{"compound": "TaNbN2", "space_group": "C2/m", "system": "under biaxial strain of +1.5% in the (001) plane", "method": "MACE-MPA-0 (machine-learned potential)", "elastic strain energy [meV/atom]": 9.200, "mean biaxial stress (tension positive) [GPa]": 8.906}
{"compound": "Mg2Cl3Br", "space_group": "P3m1", "method": "PET-OMat-S+D3(BJ) (machine-learned potential)", "C44 [GPa]": 7.70}
{"compound": "CuMnO2", "space_group": "C2/m", "system": "-0.75% uniaxial strain along [010]", "method": "PBEsol", "remark": "doubtful", "mean transverse strain ε_trans [%]": 0.132}
{"compound": "Zn2In2S5", "system": "isolated sheet, biaxial in-plane strain ε = +3%", "method": "PBE", "average nearest-neighbor distance ⟨d_NN⟩ [Å]": 2.436, "vertical distance between the top and bottom atoms [Å]": 12.36, "minimum distance from In to its nearest neighbors [Å]": 2.494, "distance from indium to the furthest atom in its first coordination sphere [Å]": 2.761}
{"compound": "CdS", "space_group": "P63/mmc", "system": "[11-20] axis strained uniaxially by +2%", "lab value": "unstrained CdS (P63mc): band gap = 2.5 eV (298 K)", "method": "LDA", "computed minimum direct band gap [eV]": 0.476}
{"compound": "SiSn", "space_group": "P63mc", "method": "revPBE", "relative energy vs. the Cm polymorph [meV/atom]": -201.8}
{"compound": "L12 Pt3Mn", "lab value": "volume = 14.80 Å³/atom (diffraction)", "method": "PBEsol", "volume per atom [Å^3/atom]": 14.5}
{"compound": "Ga2AlN3", "space_group": "Imm2", "method": "r2SCAN", "distance from aluminum to the furthest atom in its first coordination sphere [Å]": 1.895}